{"compound": "Mg3In2AlP3Se3", "space_group": "Pmn21", "method": "HSE06 hybrid DFT", "calculated band gap [eV]": 2.60}
{"compound": "tetragonal LiAlGe2N4", "space_group": "I-42m", "method": "HSE06 hybrid DFT", "calculated band gap [eV]": 3.97}
{"compound": "hexagonal Na2MgSi", "space_group": "P6_3/mmc", "method": "r2SCAN meta-GGA", "calculated band gap [eV]": 0.22}
{"compound": "trigonal K2BaO2", "space_group": "P-3m1", "method": "HSE06 hybrid DFT", "calculated band gap [eV]": 3.76}
{"compound": "tetragonal Pd5AlTe", "space_group": "P4/mmm", "method": "r2SCAN meta-GGA", "calculated band gap [eV]": 0.00}
{"compound": "orthorhombic bismuth tantalate (BiTaO4)", "space_group": "Pnna", "measured": "BiTaO4 (phase not stated): band gap 2.6 eV", "method": "r2SCAN meta-GGA", "calculated band gap [eV]": 3.54}
{"compound": "monoclinic Sr7Si21N32", "space_group": "Pm", "system": "start: HSE06", "method": "G₀W₀@HSE06 with spin-orbit coupling", "calculated band gap [eV]": 4.00}
{"compound": "cubic Ba4W3S7", "space_group": "Fm-3m", "method": "r2SCANh", "calculated band gap [eV]": 1.58}
{"compound": "monoclinic ordered BaZr0.5Ti0.5S3", "space_group": "Cm", "method": "DD-r2SCANH with spin-orbit coupling", "calculated band gap [eV]": 1.04}
{"compound": "tetragonal Cs6Hg3F2", "space_group": "P4/mbm", "method": "HSE06 hybrid DFT", "calculated band gap [eV]": 0.00}
{"compound": "Cd12Zn4OTe15", "space_group": "R3m", "method": "HSEsol", "calculated band gap [eV]": 1.07}
{"compound": "Lu3TaO7", "space_group": "P1", "method": "r2SCAN meta-GGA", "calculated band gap [eV]": 3.92}
{"compound": "cubic Hf26Co", "space_group": "I23", "method": "r2SCAN meta-GGA", "calculated band gap [eV]": 0.00}
{"compound": "tetragonal CsNdIr4Si4", "space_group": "P4/mmm", "method": "r2SCAN meta-GGA", "remark": "4f levels left out", "calculated band gap [eV]": 0.00}
{"compound": "monoclinic Na2DyTcO6", "space_group": "P2_1/c", "method": "HSE06 hybrid DFT", "remark": "4f levels left out", "calculated band gap [eV]": 2.20}
{"compound": "trigonal LaBiHfO6", "space_group": "P312", "method": "HSE06 hybrid DFT", "calculated band gap [eV]": 3.45}
{"compound": "WMn4Ni8Hg8", "space_group": "P4/m", "method": "r2SCAN meta-GGA", "calculated band gap [eV]": 0.00}
{"compound": "Hf2TiN", "space_group": "P63/mmc", "method": "r2SCAN meta-GGA", "calculated band gap [eV]": 0.00}
{"compound": "rhombohedral Zn3BeTe4", "space_group": "R3m", "method": "DD-r2SCANH with spin-orbit coupling", "calculated band gap [eV]": 2.65}
{"compound": "orthorhombic K2PtSb2", "space_group": "Cmcm", "method": "HSE06 hybrid DFT", "calculated band gap [eV]": 0.90}
{"compound": "TbLu3Fe4Si8", "space_group": "Pm", "method": "r2SCAN meta-GGA", "remark": "4f levels left out", "calculated band gap [eV]": 0.00}
{"compound": "rhombohedral Hf2Ta5Fe6", "space_group": "R-3m", "method": "r2SCAN meta-GGA", "calculated band gap [eV]": 0.00}
{"compound": "tetragonal ordered NaIn0.5Al0.5Se2", "space_group": "I-42m", "method": "DD-RSH-CAM with spin-orbit coupling", "calculated band gap [eV]": 3.19}
{"compound": "orthorhombic NaMo2O4F5", "space_group": "Ama2", "method": "HSE06+D3", "calculated band gap [eV]": 4.49}
{"compound": "LiMg15Al2Te18", "space_group": "P-1", "method": "HSE06 hybrid DFT", "calculated band gap [eV]": 2.87}
{"compound": "monoclinic Fe3As2", "space_group": "C2/m", "method": "r2SCAN meta-GGA", "calculated band gap [eV]": 0.00}
{"compound": "monoclinic MgSc5N6", "space_group": "C2/m", "method": "r2SCAN meta-GGA", "calculated band gap [eV]": 0.00}
{"compound": "tetragonal gallium(III) sulfide (Ga2S3)", "space_group": "P-4m2", "measured": "Ga2S3 (monoclinic, Cc): band gap 3.05 eV (single crystal, 300 K, thermoreflectance)", "method": "HSEsol", "calculated band gap [eV]": 3.37}
{"compound": "Y12AuNb3O28", "space_group": "P2", "method": "HSE06 hybrid DFT", "calculated band gap [eV]": 2.90}
{"compound": "trigonal CaMg2B30C6N24", "space_group": "P-3", "method": "HSE06 hybrid DFT", "calculated band gap [eV]": 1.28}
{"compound": "monoclinic ferric arsenate", "method": "HSE06 hybrid DFT", "calculated band gap [eV]": 4.15}
{"compound": "MnInGa2O6", "space_group": "P-1", "method": "HSE06 hybrid DFT", "calculated band gap [eV]": 3.03}